Simulation summary

HSE06 gives the (110) surface of PbSnTe₂ (P4/mmm) (6.4 Å thick) a computed band gap of 1.2 eV.
PBEsol gives the S_Sb defect (next to 6 Au and 3 Ca) in Ca₃Au₃PSb₂ (P6̄) (25% S substitution) a lattice constant a of 7.250 Å, a lattice constant c of 4.286 Å, a mean distance from the doped site to its 9 nearest neighbours of 2.916 Å and a change in volume per atom of -1.122 %.
SevenNet-l3i5 (machine-learned potential) gives Pt₃Te₅Se (R3) (remark: doubtful: it includes the strain energy of another functional's geometry) a formation energy of -0.4 eV per atom.
WC predicts that the Alᵢ× defect in S-phase MgCuAl₂ (32 atoms/cell) has a density of states within about 0.4 eV of the Fermi level of 0.260 states/eV per atom.
r²SCAN predicts that the (111) surface of bcc Nb (5.6 Å thick) has a work function of 3.6 eV. When it is measured, the work function is 4.36 eV (bcc, single crystal, (111) face).
PBEsol predicts that the La_Hf defect in a sheet of ordered Hf₀.₅Ti₀.₅Se₂ (substituted fraction x = 1/6) has a substitution energy of 0.5 eV.
LDA gives a sheet of InGaS2 (R3m) (1 layer) a hole mass (harmonic mean over directions) of 3.329 m_e.
rVV10 predicts that the (110) surface of L10 NiFe (10.7 Å thick) (remark: doubtful: it includes the strain energy of another functional's geometry) has a surface energy of 2.6 J/m².
PBE predicts that the (010) surface of PtNiSi₂ (Pmc2₁) (5.9 Å thick) has a surface energy of 1.9 J/m².
r2SCAN+rVV10 gives the Pb_In defect in a sheet of ordered In₀.₅Ga₀.₅Se (substituted fraction x = 1/8) (remark: doubtful) an electron affinity of 4.4 eV.
PBE predicts that a two-dimensional crystal of GeSe has an electron affinity of 3.4 eV.
PBEsol gives 3C-SiC (F4̄3m) a volume of 10 Å³ per atom. When it is measured, the volume is 10.35 Å³/atom (diffraction).